wolframite-type NiWO₄, spins ferromagnetic | SCAN (remark: doubtful: it includes the strain energy of another functional's geometry) | E_f: -2.03 eV atom⁻¹ [expt.: NiWO4 (P2/c): formation enthalpy -1127 kJ/mol]
CoNi₂ (#164), +2.25% shear strain between [1-100] and [0001] | r2SCAN | average nearest-neighbor distance: 2.454 Å | shortest bond length from Ni to its first coordination sphere: 2.454 Å | largest Ni–ligand distance in the first coordination shell: 2.504 Å
WSSe, two-dimensional (2D) nanosheet | HSE06 (remark: doubtful) | electron affinity (EA): 3.25 eV
WMo₅ (#12), +3% biaxial strain in the (100) plane, other dimensions held | PBEsol | calculated band gap Eg: 0.00 eV